Simulation summary

formula & space group & method & calculated band gap [eV] & experiment \\
\hline
LiMg2Tl & Fm-3m & HSE06 & 0.00 & - \\
defect chalcopyrite ZnGa2Se4 & I-4 & r²SCAN+D3 & 2.11 & band gap = 2.47 eV (powder, 295 K, diffuse reflectance) \\
TlBi2O4Br & Amm2 & r²SCANh & 1.41 & - \\
Cs2SrCl4 & I4/mmm & HSEsol & 6.17 & - \\
Ag2ZnCl4 & P2_1/m & HSE06 & 3.08 & - \\
EuMgSi & Pnma & PBE & 0.00 & - \\
BeAl2S4 & Fd-3m & HSE06 & 3.15 & - \\
NaSr2TcO6 & P2_1/c & DD-r²SCANH with spin-orbit coupling & 3.30 & - \\
ZnAl2Se4 & Amm2 & an optimally tuned hybrid with spin-orbit coupling & 2.76 & ZnAl2Se4 (I-4): band gap = 3.52 eV (13 K, optical energy gap) \\
Mg2Nb & P4/nmm & r2SCAN & 0.00 & Mg2Nb (phase not stated): band gap = 0 eV (a metal, no gap) \\
Li2PO2N & Cmc21 & HSE06 & 7.57 & - \\
Rb2Ag4S3 & C2/m & r2SCAN & 0.44 & - \\
Na2AgAs & Cmcm & DD-RSH-CAM with spin-orbit coupling & 1.47 & - \\
KPaF6 & Cmme & HSE06 & 6.45 & - \\
PbBrCl & Pnma & G0W0 with spin-orbit coupling & 4.36 & - \\
KHSO4 & P2_1 & HSE06 & 7.83 & - \\